Computed values

Calculations on Cd7Se4Te3 (R3m, rhombohedral) with MACE-MPA-0 (machine-learned potential) yield a ΔH_f of -0.40 eV/atom. With GGA-PBEsol, we obtain for TiWSi2 (Pmn21) a ΔH_f of -0.46 eV/atom. Calculations on Nb5V (Cmmm, orthorhombic) with MACE-MPA-0 (machine-learned potential) yield a ΔH_f of 0.02 eV/atom. Calculations on VMnCd (I4mm, tetragonal) with SCAN+rVV10 yield a ΔH_f of 0.21 eV/atom. Calculations on YGa2Ge2 (P-3m1) with MACE-MPA-0 (machine-learned potential) yield a ΔH_f of -0.36 eV/atom. With optB88-vdW, we obtain for ScInS3 (P2_1/m, monoclinic) a ΔH_f of -1.44 eV/atom. Calculations on Ca2AuCu3 (Cm) with r2SCAN+SOC yield a ΔH_f of -0.30 eV/atom. With GGA-PBEsol, we obtain for CaNi2P4 (I4/mmm) a ΔH_f of -0.68 eV/atom. With optB86b-vdW, we obtain for Ti2Se (P6_3/mmc, hexagonal) a ΔH_f of -0.75 eV/atom. With LDA, we obtain for MgGeSe3 (R-3, rhombohedral) a ΔH_f of -0.53 eV/atom. With MS2, we obtain for Sr2Ir2GaSi (P4mm, tetragonal) (remark: doubtful: it includes the strain energy of another functional's geometry) a ΔH_f of -0.54 eV/atom. Calculations on Y3InO (Pm-3m) with optB86b-vdW yield a ΔH_f of -1.58 eV/atom. Calculations on MnCo2Sn (Fm-3m, cubic) with RPA@PBEsol (remark: doubtful: it includes the strain energy of another functional's geometry) yield a ΔH_f of -0.16 eV/atom. When it is measured, the formation enthalpy is -62.41 kJ/mol, or -0.1617 eV/atom (powder, 298 K, high-temperature direct synthesis calorimetry). With PET-OMAD-S (machine-learned potential), we obtain for ZnHg6Te7 (R3m, rhombohedral) a ΔH_f of -0.16 eV/atom. With HSE06+D3(BJ), we obtain for Hf3ZrS8 (P-3m1, trigonal) a ΔH_f of -1.88 eV/atom. With LAK, we obtain for CaAuZn2Sn (I4mm, tetragonal) (remark: doubtful: it includes the strain energy of another functional's geometry) a ΔH_f of -0.35 eV/atom. Calculations on ZrTi2Ru (P4/mmm, tetragonal) with HSE (remark: doubtful: it includes the strain energy of another functional's geometry) yield a ΔH_f of -0.42 eV/atom. With r2SCAN+SOC, we obtain for Ba3NP (P6_3/mmc, hexagonal) a ΔH_f of -0.93 eV/atom. With GGA-PBEsol, we obtain for SnCd5Se5Te (P3m1, trigonal) a ΔH_f of -0.44 eV/atom. With r2SCAN+rVV10, we obtain for BaNiZn (P-6m2, hexagonal) a ΔH_f of -0.05 eV/atom. With r²SCAN, we obtain for KNaAl2Si2 (P4mm, tetragonal) a ΔH_f of -0.14 eV/atom. With r2SCAN+SOC, we obtain for Mg2PtSi2 (P4/mbm, tetragonal) a ΔH_f of -0.50 eV/atom. Calculations on Sn2SeTe (P4/nmm) with r²SCAN yield a ΔH_f of -0.31 eV/atom. Calculations on Zr2Pt2GaSb (I-42d, tetragonal) with r²SCAN yield a ΔH_f of -1.15 eV/atom.